Computed values

MACE-MPA-0 (machine-learned potential) gives MgCuO₂ (magnesium copper oxide) (P6̄m2, hexagonal) (ordering with P3m1 symmetry, 50% of pairs unlike) a V/N of 11.2 Å³/atom.
r2SCAN meta-GGA gives YScAl₄N₆ (yttrium scandium aluminum nitride) (Cm, monoclinic) ((001) in-plane biaxial strain of +0.75%) an electron effective mass of 0.43 mₑ.
r2SCAN meta-GGA predicts that BaWO₃ (barium tungsten oxide) (Pm3̄m, cubic) has a V/N of 13.3 Å³/atom.
MACE-MPA-0 (machine-learned potential) gives La₂ScTiO₆ (lanthanum scandium titanium oxide) (P4/mmm, tetragonal) (remark: without LO-TO splitting) a highest optical phonon frequency at Γ of 673 cm^-1.
DFT (PBE) predicts that PdNiSi₂ (palladium nickel silicide) (P2₁/m, monoclinic) ((001) in-plane biaxial strain of +1.5%) has a V/N of 13.9 Å³/atom.
DFT-LDA predicts that HfZr3O8 (Pmm2) has a calculated Eg (direct) of 4.087 eV.
WC gives VNbC2 (P-6m2) an average DOS within approximately ±0.2 eV of the Fermi level of 0.589 states/eV per atom and a mean carrier speed at the Fermi energy of 4.332 10⁵ m/s.
DFT (PBE) predicts that FeCo₅Pt₆ intermetallic (Cmmm, orthorhombic) has a V/N of 13.6 Å³/atom.
r2SCAN meta-GGA predicts that delafossite copper aluminum oxide (R3̄m, rhombohedral) has a V/N of 9.9 Å³/atom. Experimentally, it has a volume of 10.04 Å³/atom (diffraction).
DFT (PBEsol) gives HfZr₂TiO₈ (hafnium zirconium titanium oxide) (Cm, monoclinic) ((010) in-plane biaxial strain of +1.5%) a V/N of 13.6 Å³/atom.
DFT (PBE) predicts that CaGaAl₂As (calcium gallium aluminum arsenide) (P3m1, trigonal) (-1% [0001] uniaxial strain) has a V/N of 22.3 Å³/atom.
r2SCAN meta-GGA gives a sheet of CaH2O2 a calculated bandgap of 4.45 eV.
BLYP gives AlB2-type VB2 (P6/mmm) (-3% biaxial strain in the (0001) plane) a V/N of 7.9 Å³/atom. When unstrained VB2 (P6/mmm) is measured, the volume is 7.93 Å³/atom (295 K, diffraction).
HSE06@PBE predicts that wurtzite cadmium sulfide (shear strain of +4.5% between the [0001] and [11̄00] directions) has a calculated Eg (direct) of 2.060 eV. As measured, unstrained CdS (hexagonal, P63mc) has a band gap of 2.42 eV.
DFT (PBE) gives Ti₂PbC MAX phase ((0001) in-plane biaxial strain of -1.5%) an average DOS within approximately ±0.2 eV of the Fermi level of 0.511 states/eV per atom.
DFT (PBEsol) predicts that HfZr6TiN8 (P2/m) (-3% uniaxial strain along [010]) has an average DOS within approximately ±0.4 eV of the Fermi level of 0.316 states/eV per atom, an E_strain of 12.97 meV/atom and a longitudinal stress in uniaxial tension (+) or compression (−) of -12.07 GPa.
DFT (PBEsol) predicts that Fe₃NiB₄ (iron nickel boride) (Pmn2₁, orthorhombic) ((100) in-plane biaxial strain of +2.25%) has a longest B bond length in the first coordination shell of 1.786 Å and a lattice strain Δd/d0 of the (100) planes of -2.144 %.
r2SCAN meta-GGA predicts that Ca₃Mn₂O₇ (calcium manganese oxide) (Cmc2₁, orthorhombic) (uniaxially strained by +3% along [001], zero transverse strain) has a magnetization M of 0.50 Bohr magnetons per atom.
MACE-MPA-0 (machine-learned potential) predicts that ScInAlN₃ (scandium indium aluminum nitride) (P3m1, trigonal) ((101̄0) in-plane biaxial strain of -1.5%) has a V/N of 10.8 Å³/atom.
PET-OMAD-S+D3(BJ) (machine-learned potential) predicts that TiSnS₄ (titanium tin sulfide) (P3m1, trigonal) has a softest optical mode frequency at q = 0 (negative if unstable) of 37.36 cm^-1.
HSE06 hybrid DFT gives rhombohedral Al4C3 (R-3m) a calculated Eg (direct) of 2.918 eV.
GFN1-xTB (tight binding) predicts that Al₄P₃As (Amm2, orthorhombic) (remark: without LO-TO splitting) has a highest optical phonon frequency at Γ of 384 cm^-1.
r2SCAN meta-GGA predicts that V₂Nb₃Ta₂C₇ (vanadium niobium tantalum carbide) (R3m, rhombohedral) (-1% [0001] uniaxial strain) has an avg. transverse strain εT of 0.278 %.
DFT (PBE) predicts that In₂AlAsSb₂ (Pm, monoclinic) (in the In₂GaAsSb₂ lattice) has an average nearest-neighbor distance ⟨dNN⟩ of 2.671 Å and a mean distance between the aluminum site and the 4 closest atoms of 2.672 Å.
PBE+D3(BJ) gives NbW₂MoS₈ (niobium tungsten molybdenum sulfide) (P3m1, trigonal) ((0001) in-plane biaxial strain of -3%) a lattice strain Δd/d0 of the (0001) planes of 0.962 %.
DFT (PBEsol) predicts that CdMgSe2 (P-6m2) (remark: doubtful) has an average DOS within approximately ±0.2 eV of the Fermi level of 0.073 states/eV per atom.
PET-MAD-S 1.6 (machine-learned potential) predicts that Ge₂Si (C2/m, monoclinic) has a softest optical mode frequency at q = 0 (negative if unstable) of 91.19 cm^-1.
DFT (PBEsol) predicts that InAlO3 (Cm) (remark: doubtful) has a mh* (harmonic average over directions) of 3.362 mₑ.
PET-MAD-S 1.6 (machine-learned potential) predicts that PbSnCdSe3 (I4mm) (at 8 GPa) has a V/N of 23.8 Å³/atom.
MACE-MPA-0 (machine-learned potential) predicts that LaYAl₂O₆ (lanthanum yttrium aluminum oxide) (P3̄m1, trigonal) has a second-order elastic constant C44 of 114.7 GPa.
DFT (PBE) predicts that InAlZnO₄ (indium aluminum zinc oxide) (R3m, rhombohedral) has a lattice constant a of 3.295 Å, a lattice constant c of 25.96 Å, a mass per unit volume of 5.537 g/cm³, an average nearest-neighbor distance ⟨dNN⟩ of 1.969 Å, a min. Al–1NN distance of 1.894 Å and a longest Al bond length in the first coordination shell of 1.902 Å.
PET-OMAD-S (machine-learned potential) gives IrCo₂Cu₂Al₁₀ intermetallic (P4mm, tetragonal) ((001) in-plane biaxial strain of +3%) a V/N of 16.2 Å³/atom.